First-principles data

| Formula | Symmetry | Case | experiment | Functional | Remark | Result |
|---|---|---|---|---|---|---|
| Sr2CaSbBr3 | P4/mmm | - | - | r2SCAN+D4 | - | conduction-band effective mass 0.41 m_e |
| BeCdHgS₃ | #8 | - | - | DFT-HSE06 | - | theoretical min. direct gap 2.074 eV |
| MgS₄V₂ | #12 | fixed MgV₂Se₄ cell | - | SevenNet-l3i5 (machine-learned potential) | without LO-TO splitting | maximum zone-center phonon frequency (no LO-TO splitting) 322 cm-1 |
| CuMgPtSc | #216 | - | - | PET-MAD-S 1.6 (machine-learned potential) | - | softest optical mode frequency at q = 0 (negative if unstable) 98.68 cm-1 |
| HfNi₄Si₄Ta | #65 | under 20 GPa pressure | - | DFT-r2SCAN | - | unit-cell edge length a 4.989 Å; lattice constant b 9.606 Å; unit-cell parameter c 4.985 Å; crystallographic density Dx 9.823 g/cc; mean nearest-neighbour distance 2.293 Å; shortest Ta nearest-neighbour distance 2.730 Å |
| HfO₄Pb | #113 | fixed HfSnO₄ cell | - | HSE06+BSE | - | index of refraction at 589 nm (excitons included) 2.257 |
| GeTa | #63 | fixed HfGe cell | - | DFT-r2SCAN | - | near-Fermi-level density of states (DOS, window half-width ≈ 0.2 eV) 0.613 states/eV per atom; direction-averaged Drude plasma frequency 5.285 eV; orientationally averaged ρλ figure of merit 10.57 10⁻¹⁶ Ω m² |
| ordered Ta₀.₅Nb₀.₅Mo₂ | #164 | - | - | DFT-HSE06 | - | near-Fermi-level density of states (DOS, window half-width ≈ 0.2 eV) 0.433 states/eV per atom |
| KS | Immm | - | - | DFT-HSE06 | - | theoretical electronic band gap 2.72 eV |
| HfO₆Sn₂ | #162 | - | - | DFT (LDA) | - | low-frequency dielectric constant 15.5 |
| Rb3CdH5 | I4/mcm | +2.4% biaxial strain in the (001) plane | - | DFT-r2SCAN | - | V/N 22.0 A^3/atom |
| zinc-blende OZn | - | under uniaxial strain of -2.4% in the [110] direction | unstrained OZn (phase not stated): density = 5.68 g/cm³ (single crystal, hexagonal, class 6mm) | DFT-HSE06 | - | crystallographic density Dx 5.708 g/cc; mean nearest-neighbour distance 1.973 Å; shortest O nearest-neighbour distance 1.973 Å; maximum first-shell bond length around oxygen 1.976 Å; mean ε_trans 0.825 % |
| CaGaLaSi | #38 | - | - | optB86b-vdW | - | near-Fermi-level density of states (DOS, window half-width ≈ 0.2 eV) 0.482 states/eV per atom; avg. Fermi velocity vF 3.043 10⁵ m/s |
| Ge₂MgP₄Zn | #82 | fixed MgCdGe₂P₄ cell | - | DFT-r2SCAN | - | low-frequency dielectric constant 12.3 |
| NSnTi₂ | #166 | - | - | WC | - | near-Fermi-level density of states (DOS, window half-width ≈ 0.2 eV) 0.711 states/eV per atom; avg. Fermi velocity vF 3.809 10⁵ m/s |
| ordered Zn₀.₇₅Cd₀.₂₅S | #38 | - | Zn0.75Cd0.25S (alloy, P63mc): band gap = 3.2 eV (film, optical absorption) | HISS+SOC | - | theoretical electronic band gap 3.49 eV |
| C₂ClNO | #2 | - | - | rVV10 | - | theoretical min. direct gap 3.148 eV |
| Al₂C₂Hf₃Zr | #156 | fixed ZrNb₃Al₂C₂ cell | - | DFT-PBEsol | - | phonon-induced electrical resistivity parallel to the basal plane at room temperature 12.59 uOhm cm; phonon contribution to the c-axis resistivity at room temperature 39.38 uOhm cm; electron-phonon coupling constant λ 0.240; electron mean free path at room temperature 10.05 nm |
| BaF₆Ta₂ | #162 | - | - | PET-MAD-S 1.6 (machine-learned potential) | doubtful: it relaxed to a cell whose proportions differ from the given one's by over 8% | V/N 14.5 A^3/atom |
| CHf₃N₃Ti | #71 | - | - | DFT-PBEsol | - | softest optical mode frequency at q = 0 (negative if unstable) 123.0 cm-1; electron-phonon coupling constant λ 0.538; electron mean free path at room temperature 6.232 nm |
| C₃Si₅ | #121 | - | - | PBE0 | - | theoretical min. direct gap 1.587 eV |
| Sc2AsO2 | I4/mmm | - | - | SevenNet-l3i5 (machine-learned potential) | - | softest optical mode frequency at q = 0 (negative if unstable) -64.37 cm-1 |
| B-type O₃Sc₂ | - | uniaxial [001] strain of +1.5%, laterally clamped | - | rigid-ion Morse (force field) | - | strain energy 3.154 meV/atom; uniaxial stress (tension positive) 5.743 GPa |
| Ag₂BaGeS₄ | #23 | - | - | DFT-HSE06 | - | theoretical min. direct gap 1.824 eV |
| NiSe₂ | #164 | +2.4% (0001) biaxial strain, out-of-plane dimension fixed | - | DFT (LDA) | - | near-Fermi-level density of states (DOS, window half-width ≈ 0.2 eV) 0.488 states/eV per atom; avg. Fermi velocity vF 4.795 10⁵ m/s |
| B-O₅V₂ | - | - | - | DFT-HSE06 | - | max. Γ phonon freq. (computed cell) 1023 cm-1 |
| H₂LuO₂Y | #115 | fixed LaYO₂H₂ cell | - | DFT-r2SCAN | - | low-frequency dielectric constant 25.8 |
| SZn | #186 | +3% (0001) biaxial strain, out-of-plane dimension fixed | unstrained SZn (F-43m): highest zone-centre phonon = 277.5 cm⁻¹ (16 K, Raman scattering) | DFT-PBEsol | without LO-TO splitting | maximum zone-center phonon frequency (no LO-TO splitting) 321 cm-1 |
| CdSn₂Te₄Zn | #12 | - | - | DFT-r2SCAN | without LO-TO splitting | maximum zone-center phonon frequency (no LO-TO splitting) 130 cm-1 |
| HfV₃ | #225 | - | - | r2SCAN+SOC | - | V/N 15.3 A^3/atom |
| Cu₂In₃Sc | #191 | - | - | DFT-HSE06 | - | near-Fermi-level density of states (DOS, window half-width ≈ 0.2 eV) 0.311 states/eV per atom; G_VRH 34.49 GPa; modulus of elasticity (Hill average) 89.76 GPa; elastic constant C11 112.8 GPa; elastic constant C12 58.58 GPa; elastic constant C13 48.66 GPa |
| ordered Mg₀.₅Hg₀.₅O | #166 | under 4 GPa pressure | - | DFT-HSE06 | - | V/N 13.0 A^3/atom |